## NiAs-type SnCu, +0.5% [0001] uniaxial strain
DFT (r2SCAN) results
volume per atom: 18.7 Å³ per atom
measured: unstrained SnCu (P63/mmc): volume 19.33 Å³/atom (diffraction)

## Ge$_3$C in P2/m, monoclinic
DFT-PBE results
near-Fermi-level density of states (DOS, window half-width ≈ 0.2 eV): 0.162 states/eV per atom

## Fe3Pt2Pd3Ag4 in P2/m
EAM (force field) results
remark: not the ground state; without LO-TO splitting
highest optical phonon frequency at Γ: 224 cm⁻¹

## In2SeS, sheet, -1.2% biaxial strain in its plane
BLYP results
remark: doubtful
conduction band minimum below the vacuum level: 4.80 eV

## As2Se3, sheet, +1.6% uniaxial strain along a shortest lattice vector, other dimensions held
DFT-PBEsol results
IP: 5.28 eV

## K$_2$MnPI in Ima2, orthorhombic, (100) biaxial strain, ε = +1%
DFT-PBE results
remark: not the ground state
volume per atom: 35.0 Å³ per atom

## hexagonal BN, -1.6% [1-100] uniaxial strain
rev-vdW-DF2 results
calculated smallest valence-to-conduction band gap at the same k-point: 3.564 eV
measured: BN (hexagonal (layered), P63/mmc): smallest direct gap 6.42 eV (film, 300 K, photocurrent excitation spectroscopy)

## hcp Fe in P63/mmc, +0.75% biaxial strain in the (10-10) plane
DFT-PBE results
remark: doubtful
volume per atom: 10.3 Å³ per atom
measured: unstrained Fe (Im-3m): volume 11.78 Å³/atom (diffraction)

## TiSi3O8 in I-42d, I-4 order
MACE-MPA-0 (machine-learned potential) results
energy relative to the P-4m2 ordering: -13.97 meV/atom

## NaMgF3 in Cmcm, started as Cmc21
DFT (LDA) results
calculated electronic band gap: 6.64 eV

## NiAs-type MoN in P63/mmc, +2.25% biaxial strain in the (11-20) plane
DFT (r2SCAN) results
cell parameter a: 2.891 angstrom
cell parameter along the c axis: 5.803 angstrom
D$_{calc}$: 8.867 g/cm³
avg. NN distance r$_{NN}$: 2.197 angstrom
shortest N nearest-neighbour distance: 2.197 angstrom
longest center-to-vertex distance in the N coordination polyhedron: 2.206 angstrom
measured: unstrained MoN (hexagonal): density 9.2 g/cm³ (298 K)

## PbAl$_2$S$_4$ in Cccm, orthorhombic, (001) biaxial strain, ε = +2%
PET-OMat-S (machine-learned potential) results
strain energy per atom: 4.961 meV/atom
⟨σ$_∥$⟩ (tension positive): 1.607 GPa